Calculations on CrTaO₄ (space group Cmmm, #65) with DFT-PBE yield a net magnetization of 0.50 μB/atom.
Calculations on MoWFe₂Ga₄Ge₄ (space group I-42m, #121) with DFT (LDA) yield a net magnetization of 0.35 μB/atom.
Calculations on the (11-20) surface of MnZn4Se5 (space group R3m) (4.1 Å film) with DFT-PBE yield a net magnetization of 0.50 μB/atom.
With DFT-PBEsol, we obtain for the (111) surface of bcc Fe (thickness t = 7.2 Å) (remark: doubtful) a net magnetization of 2.46 μB/atom.
Calculations on the (110) surface of L21 MnNi₂Sb (thickness t = 6.3 Å) with DFT (r2SCAN) yield a net magnetization of 1.17 μB/atom.
With PBE+D2, we obtain for the (0001) surface of corundum V2O3 (space group R-3c) (9.5 Å film) a net magnetization of 0.58 μB/atom.
Calculations on MgNiO2 (space group R-3m) with PBEsol+U yield a net magnetization of 0.50 μB/atom.
With hybrid DFT (HSE06), we obtain for Ba₄TiFeTa₂O₁₂ (space group I4/mmm, #139) a net magnetization of 0.20 μB/atom.
Calculations on the (110) surface of MnCuZn₂ (space group P4/mmm, #123) (thickness t = 7.7 Å) with DFT (LDA) yield a net magnetization of 0.78 μB/atom.
Calculations on a nanosheet of TiPS₃ (space group R-3, #148) (2 layers thick) with DFT (r2SCAN) (remark: doubtful) yield a net magnetization of 0.20 μB/atom.
With mBJ, we obtain for Na₂CuF₄ (space group P2₁/c, #14) a net magnetization of 0.14 μB/atom.
Experiment gives CrSb2 (I4/mcm) a saturation moment per atom of 0.4 μB (saturation moment). Calculations on CuAl2-type CrSb₂ with DFT (r2SCAN) yield a net magnetization of 0.99 μB/atom.
In experiments on FeB (Pnma), the saturation moment per atom is 0.56 μB (FeB type, bulk magnetic measurements). With DFT-PBE, we obtain for B27 FeB a net magnetization of 0.57 μB/atom.
With LDA (VWN)+U, we obtain for a nanosheet of MnPtS₄ (space group P2/m, #10) (1 monolayer) a net magnetization of 0.50 μB/atom.
Calculations on the (010) surface of CrNiTe2 (space group Imm2) (17.1 Å film) with DFT-PBEsol yield a net magnetization of 0.83 μB/atom.
With HSEsol, we obtain for a nanosheet of MnFeP₂Te₆ (space group R3, #146) (1 monolayer) a net magnetization of 0.42 μB/atom.
Calculations on the (001) surface of CoCu (space group P2/m, #10) (thickness t = 12.1 Å) with DFT-PBE yield a net magnetization of 0.80 μB/atom.
Calculations on CoNiBr4 (space group C2/m) with PBE+U yield a net magnetization of 0.83 μB/atom.
Calculations on a (110) thin film of Co₂Pd (t_film ≈ 7 Å, surface ∥ parent {100}_cubic, outermost Pd → Ir) with DFT-PBEsol yield a net magnetization of 1.38 μB/atom.
Calculations on the (11-20) surface of RhCo (space group R-3m, #166) (thickness t = 5.3 Å) with DFT-PBE yield a net magnetization of 1.48 μB/atom.
When Ni3Mn (Pm-3m) is measured, the saturation moment per atom is 1.015 μB (ordered, annealed 3 weeks at 470 C, extrapolated to infinite field and 0 K, specific magnetization). Calculations on L12 Ni₃Mn with DFT-PBEsol yield a net magnetization of 1.13 μB/atom.
With WC, we obtain for Ta₂VMoO₆ (space group R3, #146) a net magnetization of 0.28 μB/atom.
With DFT-PBEsol, we obtain for NiIr₃ (space group Pm-3m, #221) a net magnetization of 0.36 μB/atom.
Calculations on MnZnO₂ (space group P-6m2, #187) with DFT-PBEsol (remark: not the ground state) yield a net magnetization of 1.23 μB/atom.